Simulation summary

HSE06 run on K₄Zn₇Sn₆Sb₁₀ (potassium zinc tin antimonide) (R3c) finished: magnetization M = 0.00 μB/atom
r2SCAN run on GePO₃N (P1), (11̄1) slab finished: surface formation energy = 1.26 J/m^2
r2SCAN run on HfMoTe2S2 (P3m1) finished: shear modulus of elasticity = 16 GPa, E-modulus = 40 GPa
G0W0 with spin-orbit coupling run on K₂BiNbO₆ (potassium bismuth niobium oxide) (Fm3̄m) finished: calculated energy band gap = 2.38 eV
r2SCAN+rVV10 run on TiNbTe4 (P2/m) finished: volume per atom = 27.4 A^3/atom
r2SCAN run on In-Ga compound In₆Ga (P2₁/c) finished: shear modulus of elasticity = 8 GPa, E-modulus = 22 GPa
r2SCAN, from the optical spectrum run on TaTi₄Mg₁₀CO₉N₅ (P3m1) finished: ħω_p (Drude) = 2.72 eV
r2SCAN run on ScCoB₄ (scandium cobalt boride) (Cmmm), spin-orbit: if heavy finished: line resistivity at 8 nm linewidth and 300 K (square cross-section, r2SCAN with any spin-orbit coupling correction) = 30.1 uOhm cm
r2SCAN run on Ho₂Rh₃Ge (holmium rhodium germanide) (R3̄m) finished: charge-current spin polarization Pj (majority spin positive) = 0.00 %, minimum plasma frequency over all directions = 3.51 eV, highest Drude plasma frequency along any direction = 5.87 eV, product of bulk resistivity and electron mean free path = 13.4 10⁻¹⁶ Ω m², ρ × λ (best axis) = 7.9 10⁻¹⁶ Ω m², ρλ figure of merit along the least favorable axis = 20.5 10⁻¹⁶ Ω m²
r2SCAN run on rock-salt YS (Fm3̄m), (100) slab finished: work function = 2.25 eV
Boltzmann equation in r2SCAN run on Al2Si2O7 (C2/c), temperature: 300 finished: mean κ_lat at T = 300 K obtained by solving the phonon Boltzmann equation with r2SCAN force constants = 21.33 W/(m·K), lattice thermal conductivity along the least conductive direction at 300 K (r2SCAN) = 19.9 W/(m·K), κL anisotropy (max/min) at 300 K from the r²SCAN phonon BTE = 1.19, average relative linewidth ⟨Γ/ω⟩ at 300 K from the r2SCAN phonon Boltzmann equation = 0.75 %, ratio of coherence conductivity κc to total lattice thermal conductivity κL at 300 K (BTE with the r2SCAN functional) = 2.56 %
Meep, on r2SCAN+rVV10 with the gap of HSE06 run on Li₈InGa₇Te₁₆ (lithium indium gallium telluride) (P4̄) (remark: a lower bound) finished: polarization extinction ratio (PER) of the wire grid at 248 nm = 66.1 dB
r2SCAN0 run on H-type La2Si2O7 (P-1) finished: low-frequency dielectric constant = 12.9
r2SCAN run on Fe4Te5 (P2/c) finished: formation energy from the elements = -0.13 eV atom⁻¹
DD-RSH-CAM with spin-orbit coupling run on NaSbTe₂ (Fd3̄m) finished: calculated energy band gap = 1.23 eV [experiment: NaSbTe2 (alloy, Fm-3m): band gap 0.47 eV]
r2SCAN run on Ni-Rh-Ir compound Ni₂RhIr₂ (Cmcm) finished: ratio of the two largest principal plasma energies (smaller/larger) = 0.92, flat-surface absorptance averaged over the solar spectrum = 27 %, daylight transmittance at a film thickness of 10 nm = 12 %, plasmonic quality factor −ε1/ε2 at 633 nm = 0.48, optical reflectance for 633 nm light = 71 %, difference in %R between polarizations (λ = 633 nm) = 4 points
PBEsol run on La-Al compound La₄Al₃ (P6/mmm) finished: shear modulus of elasticity = 27 GPa, E-modulus = 68 GPa
r2SCAN run on Ti₆NiSr₁₈Si₂O₃₆ (Fmmm) finished: volume per atom = 13.2 A^3/atom
r2SCAN+rVV10 run on AuIr₉Zr₁₀Ge₂Sb₈ (Cm), (151̄) slab (remark: may be polar) finished: surface formation energy = 1.97 J/m^2
r2SCAN+rVV10 run on NbTlI₂Br₄ (P1) finished: crystallographic density Dx = 4.99 g/cm^3, cohesive energy per atom = 3.08 eV atom⁻¹
Boltzmann equation in r2SCAN+rVV10 run on I-WCu₂Se₄, temperature: 300 finished: mean κ_lat at T = 300 K obtained by solving the phonon Boltzmann equation with r2SCAN force constants = 4.62 W/(m·K), 300 K lattice thermal conductivity (LTC) in the lowest-κ direction from r2SCAN Boltzmann transport calculations = 1.37 W/(m·K), κL anisotropy (max/min) at 300 K from the r²SCAN phonon BTE = 4.56, average relative linewidth ⟨Γ/ω⟩ at 300 K from the r2SCAN phonon Boltzmann equation = 1.09 %, ratio of coherence conductivity κc to total lattice thermal conductivity κL at 300 K (BTE with the r2SCAN functional) = 1.31 %
PBEsol run on Nb₂NaCS₂ (P6₃/mmc) finished: shear modulus of elasticity = 60 GPa, E-modulus = 153 GPa
Boltzmann equation in r2SCAN, with Ac's mass set to 138.9 run on CdAcPO (P4/nmm), temperature: 300, mass of: Ac, mass: 138.9 finished: wave-like tunneling fraction of the lattice thermal conductivity at 300 K from the Boltzmann transport equation in r2SCAN with the mass of one element altered = 1.47 %, 4-phonon to total scattering rate ratio τ_4ph⁻¹/τ_tot⁻¹ for heat-carrying modes with one element's mass rescaled (phonon BTE, r2SCAN, 300 K) = 10.3 %, phonon mean free path at 50% cumulative lattice thermal conductivity at 300 K (BTE, r2SCAN, one element's mass changed) = 26.3 nm, lattice thermal conductivity along the a axis at 300 K from the Boltzmann transport equation in r2SCAN with the atomic mass of one element changed = 8.43 W/(m·K), b-axis lattice thermal conductivity at 300 K (BTE, r2SCAN) with the atomic mass of one element changed = 8.43 W/(m·K), κL along c at 300 K (r2SCAN BTE, mass of one atomic species changed) = 3.36 W/(m·K)
r2SCAN run on LaAcTc2O10 (P-4m2) finished: shear modulus of elasticity = 10 GPa, E-modulus = 26 GPa